Simulation summary

Experimentally, CdS (P63mc) at ambient pressure has a volume of 25.12 Å³/atom (diffraction). Within rev-vdW-DF2, greenockite (cadmium sulfide) (pressure: 1 GPa) is found to have a V/N of 25.7 Å^3/atom.

Within PBE+D3(BJ), ordered RuCl0.5Br2.5 (space group Amm2) (-0.5% [100] uniaxial strain) is found to have a V/N of 25.3 Å^3/atom.